Crystal; Symmetry; Case; lab value; Functional; Theoretical smallest direct gap [eV]
orthorhombic Rb6SbPTe8; Amm2; -; -; rSCAN; 0.624
hexagonal PbSi4C7; P-6; pressurized to 2 GPa; -; HSE06@PBE; 0.795
rhombohedral ordered Ga0.5Al0.5Sb; R3m; -; -; LDA; 0.371
rhombohedral B2Al3P4As; R3m; -; -; LAK; 1.240
stishovite (SiO2); P42/mnm; -; optical gap 8.75 eV (single crystal, 290 K, optical absorption threshold); PBE+D3(BJ); 5.284
InS; -; sheet; -; PBEsol+D3(BJ)+SOC; 2.255
trigonal Na5LiF6; P-3m1; -; -; PW91; 6.247
cubic BZO; -; +1.5% biaxial strain in (001), no Poisson relaxation; unstrained BaZrO3 (cubic perovskite, Pm-3m): smallest direct gap 4.89 eV (UV-visible transmittance); PBE0; 5.615
InGa3Sb4; P-4m2; -; Ga0.75In0.25Sb (alloy, F-43m): band gap 0.5 eV (polycrystal, 300 K, electrical and optical); PBE0; 1.388
monoclinic ZrSSe; P2/m; -; -; HSE06@PBE; 1.363
cubic TiGe; F-43m; -; -; GW (G0W0@PBEsol); 0.393
Sb2Ge3O9; -; sheet, +1.5% uniaxial strain in its plane, at right angles to a shortest lattice vector; -; LAK; 4.816
cubic zinc telluride; F-43m; -; band gap 2.39 eV (2 K); PBEsol; 1.228
tetragonal ordered Zn0.5Hg0.5I2; P-4m2; uniaxial [100] strain of -1.6%; -; r2SCAN+rVV10; 1.958
antifluorite dimagnesium germanide; -; -; smallest direct gap 1.64 eV (antifluorite, E0 transition at k = 0, tentative assignment, electroreflectance); GW (G0W0@PBE); 1.593
hexagonal ordered CaCl1.5Br0.5; P-6m2; -; -; GW (G0W0@PBE); 6.671
lithium bromide; -; 2D form; -; PBE+SOC; 5.340
8H-ZnS; P63mc; +2.4% biaxial strain in the (0001) plane; unstrained ZnS (8H, P63mc): band gap 3.83 eV; HSE06@PBE; 3.032
monoclinic ordered Ag2Se0.5Te0.5; Pc; pressurized to 1.5 GPa; -; HSE06@PBE; 0.522
hexagonal lanthanum triiodide; P63/m; -; -; r2SCAN; 2.623
orthorhombic ordered Si0.5Ge0.5ZrO4; Pmm2; -; -; PBE; 1.591
monoclinic GeSi2N4; Pm; [001]–[010] shear strain: +3.38%; -; GFN1-xTB (tight binding); 4.158
monoclinic ordered Sn0.5Si0.25Ge0.25O2; Pm; -; -; HSE06@PBE; 2.961
TiSiC2; R3m; +1.6% uniaxial strain along [0001]; -; GW (G0W0@PBE); 1.897